With r²SCAN, we obtain for MnSrSeO₆ (P312) a lowest optical phonon at the zone centre (negative if imaginary) of 128.9 cm⁻¹. With HSE, we obtain for CuPd₂Ta (P4/mmm) (remark: doubtful: it includes the strain energy of another functional's geometry) a formation energy of -0.34 eV/atom. With r²SCAN, we obtain for Pt₂Pd₂Rh (C2/m) (lattice fixed to that of RhNi₂Pt₂) a density of states within about 0.2 eV of the Fermi level of 1.522 states/eV per atom. Calculations on HfFe2Al (Fm-3m) (-1% uniaxial strain along [110]) with r²SCAN yield a density of states within about 0.2 eV of the Fermi level of 0.937 states/eV per atom, a mean Fermi velocity of 2.435 10⁵ m/s, a spin polarisation near the Fermi level of -43.18 %, a largest spin moment on one atom of 2.279 μB, an energy relative to the unstrained cell of -0.943 meV/atom and a uniaxial stress, positive in tension of -2.263 GPa. Calculations on As₂S₂Se (R3̄m) (lattice fixed to that of Sc₂S₂Se) with PET-OMat-S+D3(BJ) (machine-learned potential) yield an elastic constant C44 of 14.02 GPa and a Poisson's ratio (Hill average) of 0.249. Calculations on Fe₂N (P3̄m1) with GGA-PBEsol (remark: doubtful) yield a formation energy of -0.06 eV/atom. Experimentally, Fe2N (orthorhombic, Pbcn) has a formation enthalpy of -0.0131 eV/atom (298 K). Calculations on CuNb₆P₂ (P6̄2m) with PET-MAD-S 1.6 (machine-learned potential) yield a bulk modulus of 190 GPa. Calculations on HfZnF₆ (P3̄1c) with HSE yield a calculated smallest direct gap of 8.715 eV. With r²SCAN, we obtain for In₂PdNi (Pmm2) (under biaxial strain of -0.5% in the (001) plane) a density of states within about 0.4 eV of the Fermi level of 0.388 states/eV per atom, an energy relative to the unstrained cell of 0.489 meV/atom and a mean in-plane stress, positive in tension of -1.021 GPa. With r²SCAN0, we obtain for CuCNS (P63mc) (-1.6% uniaxial strain along [1-100]) a calculated smallest direct gap of 4.547 eV. In experiments on CuCNS (rhombohedral beta-CuCNS, R3m), the smallest direct gap is 3.84 eV (film, UV-vis absorption). With r²SCAN, we obtain for Al₃Ti₆C₂N (P6₃22) (under biaxial strain of -1.5% in the (0001) plane) a volume of 13.3 Å³/atom. With r²SCAN-L, we obtain for WTi (P4/mmm) a calculated band gap of 0.00 eV. With rVV10, we obtain for Ni₇W (P6̄m2) (remark: doubtful: it includes the strain energy of another functional's geometry) a formation energy of 0.01 eV/atom. Calculations on GaSe₂ (P1) (+1.6% uniaxial deformation along [100]) with TASK (remark: doubtful) yield a hole mass (harmonic mean over directions) of 1.071 m_e. Calculations on AlCu₅NiRu (Pmm2) (under 4 GPa pressure) with PBEsol+DMFT yield a calculated band gap of 0.00 eV. With PET-OMAD-S (machine-learned potential), we obtain for In₃CuSc₂ (P3m1) a formation energy of -0.36 eV/atom. With evGW@r²SCAN, we obtain for LiAgCrO4 (I-4) (+3.6% uniaxial strain along [001]) a calculated band gap of 5.64 eV. With GGA-PBEsol, we obtain for NiCo₅ZrGe₆ (Cmm2) (under biaxial strain of -2% in the (010) plane) (remark: doubtful: two programs disagree under PBEsol) an energy relative to the unstrained cell of 14.14 meV/atom. Calculations on Pt₂Cr₂TiTa₃ (I4mm) with GGA-PBEsol yield a formation energy of -0.35 eV/atom. Calculations on HfSrTeO₆ (P312) with GGA-PBEsol yield an electron effective mass of 0.52 m_e. With DD-r²SCANH, we obtain for Na₆Si₂O₇ (P2/c) (under biaxial strain of -1% in the (001) plane) a calculated band gap of 7.42 eV. With GGA-PBEsol, we obtain for RbPbBi (P63mc) (+3% biaxial strain in the (11-20) plane, other dimensions held) an energy relative to the unstrained cell of 8.705 meV/atom and a mean in-plane stress, positive in tension of 1.077 GPa. With r²SCAN, we obtain for GeSi₃C₃Sn (P3m1) (-2% uniaxial deformation along [0001]) a density of states within about 0.4 eV of the Fermi level of 0.102 states/eV per atom and a uniaxial stress, positive in tension of -7.164 GPa. With r²SCAN, we obtain for FeO2Br (C2/m) a magnetic moment of 0.00 μB/atom.